We ran AM05+U+SOC on NpCl3 (space group P63/m) (+1% uniaxial strain along [0001]) and found that its maximum site-projected spin moment is 3.662 μ_B and its maximum on-site orbital magnetic moment (absolute value) is 2.709 μ_B. We ran PBEsol+SOC on C10H8Cl2CuI2N2 (space group P-1) and found that its maximum site-projected spin moment is 0.499 μ_B and its maximum on-site orbital magnetic moment (absolute value) is 0.030 μ_B. We ran hybrid DFT (HSE06) on Hf2TiCrN4 (space group Imma) and found that its maximum site-projected spin moment is 2.554 μ_B. We ran HISS on CeCu2BiO2Se2 (space group P4mm) and found that its maximum site-projected spin moment is 0.925 μ_B. We ran PBE0 on Mn3FeGe2F12 (space group C2) and found that its maximum site-projected spin moment is 4.377 μ_B. We ran hybrid DFT (HSE06) on LaNi2S4 (space group I41/a) and found that its maximum site-projected spin moment is 0.549 μ_B. When AgCrP2S6 (space group P2/c) is calculated with DFT (LDA) (remark: not the ground state), the maximum site-projected spin moment is 2.971 μ_B. We ran DFT (LDA) on PuAl3 (space group Pm-3m) (remark: doubtful: the result may have an error that comes from the set-up or the analysis) and found that its maximum site-projected spin moment is 4.741 μ_B. When BiCrCl6 (space group C2) (lattice fixed to that of BiCrBr6) is calculated with AM05+U+SOC, the maximum site-projected spin moment is 3.106 μ_B and the maximum on-site orbital magnetic moment (absolute value) is 0.032 μ_B. When SrNiFeF7 (space group C2) is calculated with DFT (r2SCAN), the maximum site-projected spin moment is 4.260 μ_B. We ran DFT (LDA) on calcite-type FeBO3 (space group R-3c) ([0001] axis strained uniaxially by +2%) and found that its maximum site-projected spin moment is 4.015 μ_B. When unstrained FeBO3 (R-3c) is measured, the ordered moment is 4.7 μB (for Fe, 77 K). We ran DFT (PBEsol) on TlMnF3 (space group Pm-3m) ([001] axis strained uniaxially by +2%) and found that its maximum site-projected spin moment is 4.479 μ_B, its E_MCA (positive: easy axis, negative: easy plane) is -0.002 meV atom⁻¹, its Ku is -0.021 MJ/m³, its element-resolved orbital moment for the most magnetic element is 0.000 μ_B, its strain energy is 1.202 meV atom⁻¹ and its longitudinal stress in uniaxial tension (+) or compression (−) is 1.522 GPa. Measurements on unstrained TlMnF3 (Pm-3m) find an ordered moment of 4.9 μB (for Mn, neutron powder diffraction). We ran DFT (r2SCAN) on CrRuFe2P4 (space group Pm) and found that its maximum site-projected spin moment is 1.390 μ_B. When La6IrO12 (space group R-3) (+3% biaxial strain in the (0001) plane) is calculated with revPBE0, the maximum site-projected spin moment is 1.762 μ_B and the optical transition energy (median) is 9.216 eV. When GdHgAsO (space group P4/nmm) is calculated with DFT (r2SCAN), the maximum site-projected spin moment is 6.751 μ_B. When Cr2S3 (space group R-3c) is calculated with DFT (r2SCAN), the maximum site-projected spin moment is 2.706 μ_B. Experimentally, Cr2S3 (β, R-3) has an ordered moment of 1.82 μB (for Cr, 4.2 K, Cr III site). When Sr2CuF6 (space group Cmce) ([100] axis strained uniaxially by -0.5%) is calculated with DFT (PBEsol), the maximum site-projected spin moment is 0.699 μ_B, the strain energy is 0.199 meV atom⁻¹ and the longitudinal stress in uniaxial tension (+) or compression (−) is -0.473 GPa. We ran DFT (PBEsol) on Mg4VO5 (space group I4/m) (parallel (FM) spin order) and found that its maximum site-projected spin moment is 2.540 μ_B. We ran hybrid DFT (HSE06) on Rb2KHoF6 (space group I4/m) and found that its maximum site-projected spin moment is 3.928 μ_B. When Ti3Ru (space group Fm-3m) is calculated with DFT (r2SCAN) (remark: doubtful), the maximum site-projected spin moment is 1.237 μ_B. We ran LDA+U on Sr2CoZnO2S2 (space group P3m1) and found that its maximum site-projected spin moment is 2.488 μ_B. When Ba3FeSn2O9 (space group P-3m1) (under uniaxial strain of +1.6% in the [11-20] direction, other dimensions fixed) is calculated with hybrid DFT (HSE06), the maximum site-projected spin moment is 3.842 μ_B. We ran HISS on Ba2Mn2O5 (space group P4/mmm) (remark: not the ground state) and found that its maximum site-projected spin moment is 3.467 μ_B. We ran AM05 on CsRbCdNiF6 (space group F-43m) ((111)-layered antiferromagnetic order) and found that its maximum site-projected spin moment is 1.639 μ_B. We ran r²SCAN-L on TiVO4 (space group Pmc21) and found that its maximum site-projected spin moment is 0.998 μ_B. We ran DFT (PBEsol) on CaFeSb2O6 (space group R3) and found that its maximum site-projected spin moment is 3.637 μ_B. We ran DFT (LDA) on SrMnCl4 (space group P2/m) (parallel (FM) spin order) and found that its maximum site-projected spin moment is 4.442 μ_B. When CsCrTeO6 (space group P312) (at a pressure of 5 GPa) is calculated with hybrid DFT (HSE06), the maximum site-projected spin moment is 1.178 μ_B. When ZnAg2Mn2O6 (space group R-3) is calculated with MVS, the maximum site-projected spin moment is 3.140 μ_B. When CrRh2Se4 (space group C2/m) (parallel (FM) spin order) is calculated with DFT (PBEsol), the maximum site-projected spin moment is 2.564 μ_B, the mean density of states in a window of roughly ±0.4 eV centred on EF is 0.595 states/eV per atom and the electron spin polarization in an energy window around EF is 6.89 %. When BiFeO3 (space group P4mm) ([110] axis strained uniaxially by +2.4%) is calculated with MN15-L, the maximum site-projected spin moment is 4.131 μ_B. Experiment gives unstrained BiFeO3 (R3c) an ordered moment of 3.8 μB (for Fe, approximate). When Li5CoSeO2 (space group P4/mmm) is calculated with AM05+U+SOC, the maximum site-projected spin moment is 1.924 μ_B and the maximum on-site orbital magnetic moment (absolute value) is 0.009 μ_B.